First-principles data

## InGa3N3As [Cm]
GFN1-xTB (tight binding) results
bulk modulus: 79 GPa

## TlAlPAs [R3m]
PET-OMAD-S (machine-learned potential) results
bulk modulus: 61 GPa

## B2SbAs [P-4m2]
PBE results
bulk modulus: 109 GPa

## CuAl3 [Pm-3m]
PBE results
bulk modulus: 94 GPa

## A-type yttrium sesquioxide [P-3m1]
PBE results
bulk modulus: 140 GPa
experiment: Y2O3 (Ia-3): bulk modulus = 146 GPa (powder, equation of state)

## AuMn2FeO4 [Pmmm]
MACE-MPA-0 (machine-learned potential) results
bulk modulus: 141 GPa

## Bi2TeO6 [R-3]
MACE-MPA-0 (machine-learned potential) results
bulk modulus: 24 GPa

## inverse spinel magnesium orthostannate [Imma]
PET-OMat-S (machine-learned potential) results
bulk modulus: 130 GPa